TiCa2SiO6 (P4/mmm), uniaxially strained by -0.5% along [110] | DFT (PBE) | calculated min. direct gap 2.467 eV
Li7SbO6 (R3), under +3.6% shear between [1-100] and [11-20] | DFT (PBEsol) | calculated min. direct gap 3.815 eV
SbSBr (Pnma), +1.2% equibiaxial strain in (100) | PBE+D3(BJ) | calculated min. direct gap 1.768 eV [observed: unstrained SbSBr (Pnma): band gap = 2.22 eV]
PbSnO3 (Amm2), -3% uniaxial strain along [001], other dimensions held | DFT (PBE) | calculated min. direct gap 2.324 eV [observed: unstrained PbSnO3 (Fd-3m): band gap = 2.8 eV (powder, UV-vis diffuse reflectance)]